DFT results

| Formula | Space group | System | Functional | Result | experiment |
|---|---|---|---|---|---|
| PbTiO3 | P4mm | +2.25% biaxial strain in the (001) plane, other dimensions held | r²SCAN | computed band gap 2.1 eV | - |
| ordered Ga0.5Al0.5N | R3m, No. 160 | - | LDA | electron effective mass 0.23 electron masses | - |
| WSiC2 | R3m, No. 160 | - | GGA-PBEsol | density of states within about 0.2 eV of the Fermi level 0.391 states/eV per atom; mean Fermi velocity 3.442 10⁵ m/s; shear modulus (Hill average) 114.8 GPa; Young's modulus (Hill average) 296.0 GPa; elastic constant C11 429.1 GPa; elastic constant C12 138.4 GPa | - |
| D022 Pd3Nb | - | - | PET-OMAD-S (machine-learned potential) | volume 15 Å³ per atom | volume = 14.90 Å³/atom (diffraction) |
| rutile-type iridium oxide | - | under 9 GPa | PET-OMAD-S (machine-learned potential) | elastic constant C44 113.6 GPa; Poisson's ratio (Hill average) 0.372 | - |
| rock salt calcium oxide | Fm-3m, No. 225 | +3.6% equibiaxial strain in (001) | GW (G₀W₀@LDA) | computed smallest direct gap 6.280 eV | unstrained CaO (NaCl structure, Fm-3m): smallest direct gap = 6.88 eV (2 K, at X) |
| rock salt lanthanum antimonide | - | - | LDA | bulk modulus 62 GPa | bulk modulus = 71.5 GPa |
| Al2BAs3 | I-4m2, No. 119 | -1.5% equibiaxial strain in (110) | PET-MAD-S 1.6 (machine-learned potential) | energy relative to the unstrained cell 4.499 meV/atom; mean in-plane stress, positive in tension -2.409 GPa | - |
| zinc blende ZnTe | - | (001) biaxial strain, ε∥ = -3.6%, ε⊥ = 0 | revPBE+D3(BJ) | computed smallest direct gap 1.732 eV | unstrained ZnTe (cubic, F-43m): band gap = 2.26 eV (300 K) |
| MoB2 (molybdenum diboride) | P63/mmc, No. 194 | - | GGA-PBEsol | bulk modulus 299 GPa | MoB2 (R-3m): bulk modulus = 296 GPa (powder, synchrotron XRD in diamond anvil cell) |
| wurtzite cadmium telluride | P63mc, No. 186 | - | PET-OMat-S (machine-learned potential) | mean lattice thermal conductivity at 300 K 4.549 W/(m K); lattice thermal conductivity across the c axis at 300 K 4.358 W/(m K); lattice thermal conductivity along the c axis at 300 K 4.932 W/(m K); mean lattice thermal conductivity at 300 K with a single isotope of each element 4.617 W/(m K) | CdTe (F-43m): thermal conductivity = 0.06 W/(cm K) (300 K), thermal conductivity = 0.06 W/(cm K), or 6 W/(m K) (298 K, approximate value), thermal conductivity = 6.2 W/(m K) |
| cubic strontium chloride | - | under 1.5 GPa | GGA-PBEsol | volume 27 Å³ per atom | SrCl2 (Fm-3m) at ambient pressure: volume = 28.30 Å³/atom (diffraction) |
| tetragonal hafnium dihydride | - | +0.8% equibiaxial strain in (001) | GGA-PBE | computed band gap 0.0 eV | - |
| rock salt barium sulfide | Fm-3m, No. 225 | -0.75% equibiaxial strain in (111) | GGA-PBEsol | Poisson's ratio (Hill average) 0.269; longitudinal speed of sound in a polycrystal 4.332 km/s; transverse speed of sound in a polycrystal 2.435 km/s; elastic Debye temperature 255.0 K | - |
| Al2InP2As | I-4m2, No. 119 | lattice parameters set to InAl2P2Sb values | LDA | electron effective mass 0.09 electron masses | - |
| ordered Mg0.75Zn0.25O | I4/mmm, No. 139 | +2.4% equibiaxial strain in (001) | GGA-PBEsol | bulk modulus 144 GPa | - |